DFT results

r²SCAN predicts that a 2D sheet of In4TeSeS2 (remark: doubtful) has an ionization potential of 6.10 eV.

HSE06@PBE predicts that RbNaGeF6 [#156] has a computed smallest direct gap of 7.971 eV.

GGA-PBE predicts that ordered WSe1.75S0.25 [#8] ((001) plane strained biaxially by -2%) has a hole mass (harmonic mean over directions) of 0.730 m_e.

rVV10 gives LaVSe2Te2 [#187] a net moment of 0.33 μB per atom.

GGA-PBE predicts that ZnIn4GeN6 [#8] has a density of 6.483 g/cm³, a mean distance to the nearest neighbour of 2.015 Å, a lattice constant a of 5.989 Å, a lattice constant b of 10.40 Å, a lattice constant c of 5.601 Å and a β of the conventional cell of 90.00 °.

vdW-DF2 predicts that AlCu [#187] (remark: without LO-TO splitting) has a top optical phonon of 281 cm⁻¹.

PBE+D3(BJ) gives HgZnSeTe [#160] (remark: doubtful) an elastic constant C44 of 13.04 GPa, a Poisson's ratio (Hill average) of 0.374, a longitudinal speed of sound in a polycrystal of 3.065 km/s, a transverse speed of sound in a polycrystal of 1.375 km/s and an elastic Debye temperature of 150.2 K.

Stillinger-Weber (force field) gives ordered Cd0.5Hg0.5Se [#156] (+2.4% axial strain in the [1-100] direction) an energy relative to the unstrained cell of 3.287 meV/atom and a uniaxial stress, positive in tension of 1.581 GPa.

r²SCAN predicts that a 2D sheet of ordered InSe0.5S0.5 (in-plane uniaxial ε = +4%, ⊥ shortest lattice translation) has a lowest optical phonon at the zone centre (negative if imaginary) of 40.50 cm⁻¹.

GGA-PBEsol gives Li2FeTe2 [#115] ((001) plane strained biaxially by -0.5%) (remark: not the ground state) a computed band gap of 0.00 eV.

Measurements on CaSnO3 (Pnma) find a bulk modulus of 167.2 GPa (powder, ultrasonic interferometry). optB88-vdW gives cubic perovskite CaSnO3 [#221] a bulk modulus of 140 GPa.

PET-OMat-S (machine-learned potential) gives Sc4IrPtGa2 [#166] ((0001) plane strained biaxially by +1.6%) an energy relative to the unstrained cell of 5.521 meV/atom and a mean in-plane stress, positive in tension of 2.979 GPa.

GGA-PBE predicts that Zn4Se2STe [Pm] (-1.5% biaxial strain in the (010) plane) has a hole mass (harmonic mean over directions) of 0.259 m_e.

RPBE+U predicts that a 2D sheet of Sr2CoO2I2 has a net moment of 0.43 μB per atom.

In the lab, AlTaO4 (C2/m) shows a volume of 11.73 Å³/atom (diffraction). PET-OMat-S (machine-learned potential) predicts that AlTaO4 [C2/c] (remark: doubtful) has a volume of 9.9 Å³ per atom.

GGA-PBE predicts that merenskyite (PdTe2) has a lowest optical phonon at the zone centre (negative if imaginary) of 77.50 cm⁻¹.